Formula, Space group, Case, experiment, Theory, Remark, Volume [Å³ per atom]
B₂BaMgO₅, C2, -, -, SevenNet-0+D3(BJ) (machine-learned potential), -, 13.2
elemental fluorine, R3̄m, under 2 GPa, -, SevenNet-l3i5+D3(BJ) (machine-learned potential), doubtful: it relaxed to a cell whose proportions differ from the given one's by over 8%, 11.0
Al₂N₃Sc, Imm2, -, -, PBEsol, -, 11.6
Cu₃Pt₂, R3̄m, -, -, r2SCAN+D3(BJ), -, 13.0
La₂S₂Se, Immm, -, -, PBEsol, -, 32.2
full-Heusler HfNi₂Sn, Fm3̄m, -, volume = 15.19 Å³/atom (diffraction), LAK, -, 15.7
Br₄Cu₂LiTl, I222, -, -, r2SCAN, -, 28.1
CoNiRu₄, P4/mmm, -, -, MACE-MPA-0 (machine-learned potential), -, 13.1
Cs₂Mg₄SSe₃, Amm2, -, -, PBEsol, -, 29.5
La₃N₂S, P3̄m1, -, -, r2SCAN, -, 20.8
PdScSi, P6̄m2, -, -, r2SCAN, -, 16.6
Al₂Ga₃N₂P₃, R3m, -, -, r2SCAN, -, 16.6
Li₆OTe₂, Fm3̄m, -, -, SevenNet-l3i5 (machine-learned potential), -, 18.1
Br₆CsGeSc, P312, under 4 GPa, -, r2SCAN, -, 31.6
insoluble anhydrite (anhydrous calcium sulfate), -, +0.8% uniaxial deformation along [100], unstrained CaSO4 (Cmcm): volume = 12.73 Å³/atom (diffraction), PBEsol, -, 12.7
AgErS₂, R3̄m, -, -, PBEsol, -, 19.9
AlGaSTe₂, Cc, -, -, LDA, -, 27.3
Fe₂PdPt, P4/mmm, under biaxial strain of +0.8% in the (001) plane, -, LDA, -, 13.0
IrRh₂, I4/mmm, -, -, r2SCAN, -, 13.9
Cu₃GaIn₂Te₆, Cm, -, -, HSEsol, -, 28.5
B19 PtV, Pmma, +1.5% uniaxial deformation along [001], unstrained PtV (P4/mmm): volume = 14.08 Å³/atom (diffraction), HSE06, -, 13.9
PtRuY₂Zn, Imm2, -, -, PBEsol, -, 19.6
Al₂As₂InP, I4̄m2, under 3 GPa, -, GFN1-xTB (tight binding), -, 22.3
C₆HfMo₃Ta₂, P4/mmm, -, -, HSE06, -, 10.8